First-principles data

SnPtS4 (space group C2/m, No. 12), (001) in-plane biaxial strain of +3%, no out-of-plane cell relaxation by DFT (LDA) (remark: doubtful) => directionally averaged hole effective mass (harmonic mean) 0.732 m_0
Li2YInO4 (space group I-4m2, No. 119) by DFT-PBEsol => frequency of the lowest Γ-point optical mode (negative values denote imaginary frequencies) 45.95 cm^-1, mean electronic dielectric constant ε∞ 4.191
Sn5CdO6 (space group Cm) by DFT-r2SCAN (remark: doubtful: it includes the strain energy of another functional's geometry) => formation energy from the elements -1.19 eV/atom
HfPtS4 (space group P2/m, No. 10), biaxial ε∥ = +1.6%, (100) plane by HSE06@PBE => theoretical bandgap energy 1.21 eV
Pt2Ni6GeSi7 (space group Pm, No. 6), at 5 GPa by PET-OMAD-S (machine-learned potential) => volume 12.4 Å3/atom
AgCuCl2 (space group R3m), at 1.5 GPa by DFT-PBE => volume 22.3 Å3/atom
MoFe (space group Cmmm, No. 65) by DFT-r2SCAN => net magnetic moment μ 0.00 μB per atom
FeP2S4 (space group Pnma, No. 62), at 3 GPa by DFT-PBEsol (remark: doubtful: the gap is so narrow that the bands may be inverted) => electron band mass 0.49 m_0
wurtzite silicon carbide by optB88-vdW => volume 10.5 Å3/atom [experimental value: volume 10.34 Å³/atom (diffraction)]
cubic CsHgCl3 (space group Pm-3m, No. 221) by DFT-PBE (remark: without LO-TO splitting) => ω_max(Γ) 190 cm^-1
Cu8SbAs3 (space group Amm2), +1% biaxial strain in the (010) plane, other dimensions held by DFT-r2SCAN => ⟨dNN⟩ 2.511 Å, minimum first-shell coordination distance d_min of Cu 2.492 Å, distance from Cu to its farthest first-shell neighbor 2.790 Å
B5N4P (space group R3m, No. 160) by GFN1-xTB (tight binding) => theoretical bandgap energy 0.95 eV